First-principles data

Q: What does HSE06 give for Cd$_4$CsP$_2$As (P4/mmm)?
A: The calculated band gap is 1.09 eV.

Task: estimate the PET-OMat-S (machine-learned potential) result for InCoSc$_2$ (P4/mmm).
Answer: bulk modulus 85 GPa

Task: estimate the LDA result for AlIn$_3$As$_2$Sb$_2$ (Fmm2).
Answer: formation energy per atom -0.17 eV atom⁻¹

Q: What does PBEsol give for AlZnCa (C2/m)?
A: The polycrystalline longitudinal sound velocity is 5.377 km/s, the speed of sound (shear waves, polycrystal) is 3.181 km/s and the elastic Debye temperature θ$_D$ is 380.5 K.

Task: estimate the rev-vdW-DF2 result for AlPSiS (P3m1).
Answer: cell volume per atom 21.3 Å3/atom

Task: estimate the PBEsol result for ordered Hg$_{0.6}$Zn$_{0.4}$Se (R3m).
Answer: lowest Γ-point phonon frequency excluding acoustic modes (imaginary reported as negative) 18.88 cm^-1, directionally averaged lattice thermal conductivity κ$_L$ at 300 K 0.875 W/m·K, lattice thermal conductivity κ$_⊥$ (normal to c) at 300 K 1.095 W/m·K and average κ$_L$ at 300 K (isotopically pure) 0.886 W/m·K

Task: estimate the mTASK result for Sr$_2$NH (P$\bar{3}$m1) (lattice parameters set to Ba$_2$NH values).
Answer: calculated band gap 3.92 eV

Task: estimate the r²SCAN result for SrScAgSe3 (Cmcm).
Answer: orientationally averaged effective hole mass (harmonic average) 0.434 m_0

Q: What does rSCAN give for Cs$_3$F$_2$I (P$\bar{3}$m1) (remark: doubtful: it includes the strain energy of another functional's geometry)?
A: The formation energy per atom is -2.43 eV atom⁻¹.

Q: What does HSE06@PBE give for SrZn2P2 (P-3m1) (at 12 GPa)?
A: The calculated band gap is 1.36 eV.
In the lab, SrZn2P2 (P-3m1) shows an optical gap of 1.7 eV (an indirect gap, at an unstated temperature, from a diffuse-reflectance Tauc plot, on a powder).

Task: estimate the HSE06 result for RhVNb$_2$ (P4/mmm) (+4.5% (001) biaxial strain, out-of-plane dimension fixed).
Answer: calculated band gap 0.00 eV

Q: What does r²SCAN give for Ge3Sn5 (R3m)?
A: The cell volume per atom is 30.7 Å3/atom.

Q: What does r²SCAN give for Mo$_2$YLaN$_6$ (Pm) (uniaxial strain ∥ [001]: +2.4%, transverse dimensions constant)?
A: The ε(0) is 26.9.

Q: What does r²SCAN give for HfCa$_6$O$_8$ (Fm$\bar{3}$m)?
A: The calculated band gap is 4.70 eV.

Task: estimate the PBEsol result for Li$_4$Cs$_2$BrCl$_5$ (I$\bar{4}$2m) (remark: doubtful).
Answer: orientationally averaged effective hole mass (harmonic average) 1.936 m_0

Q: What does PBEsol give for NiAs-type SnIr (P6$_3$/mmc) (+1.5% (11$\bar{2}$0) biaxial strain, out-of-plane dimension fixed)?
A: The lowest Γ-point phonon frequency excluding acoustic modes (imaginary reported as negative) is 95.55 cm^-1.